Simulation summary

| Crystal | Space group | Case | Method | Remark | Result | measured |
|---|---|---|---|---|---|---|
| monoclinic InBiSb₂O₆ | Pc | - | r2SCAN meta-GGA | - | mean high-frequency relative permittivity 4.490; n_∞ (orientational average) 2.119 | - |
| orthorhombic Mg₂ZnIn | Cmmm | - | HSE06 hybrid DFT | - | average band velocity magnitude at E_F 13.07 10⁵ m/s | - |
| tetragonal Ti₃MoGe₂ | P4/mmm | - | DFT (PBEsol) | - | D(E) averaged from about 0.2 eV below to about 0.2 eV above E_F 0.781 states/eV per atom; ħω_p (directional average) 3.314 eV; ω_p (basal plane) 2.891 eV; bare c-axis plasma frequency ω_p,c 4.030 eV; (ρλ)_avg over directions 15.62 10⁻¹⁶ Ω m²; resistivity–mean free path product in the basal plane 18.11 10⁻¹⁶ Ω m² | - |
| orthorhombic InGaP₂ | Cmmm | pressure: 1.5 GPa | r²SCAN+D3(BJ) | without LO-TO splitting | highest Γ-point phonon frequency 396 cm^-1 | InGaP2 (alloy, F-43m) at ambient pressure: highest zone-centre phonon = 372 cm⁻¹ (infrared transmission) |
| rhombohedral InGeSb₂ | R-3m | - | HSE06 hybrid DFT | - | E_f 0.1 eV atom⁻¹ | - |
| In3GaS4 | Pm | - | PET-OMAD-S (machine-learned potential) | - | compression modulus 30 GPa | - |
| monoclinic Gd₃Cu₂AgO₆ | C2/m | - | PBEsol+SOC | doubtful | average electron effective mass 2.98 m_0 | - |
| orthorhombic Ni₅As | Cmmm | - | r2SCAN meta-GGA | doubtful | mean atomic volume 11 A^3/atom | - |
| orthorhombic SnSiO₄ | Pmmm | - | MACE-MPA-0+D3(BJ) (machine-learned potential) | - | mean atomic volume 10 A^3/atom | - |
| TaNbMn | Imma | - | PBEsol+SOC | - | magnetization M 0.2 Bohr magnetons per atom | - |
| rhombohedral NaRhSSe | R3m | - | MS2 | doubtful: it includes the strain energy of another functional's geometry | E_f -0.8 eV atom⁻¹ | - |
| Sn4GeTe5 | R-3m | - | MACE-MPA-0 (machine-learned potential) | - | compression modulus 39 GPa | Sn0.8Ge0.2Te (alloy, Fm-3m): bulk modulus = 36.89 GPa (diamond-anvil synchrotron X-ray diffraction at room temperature) |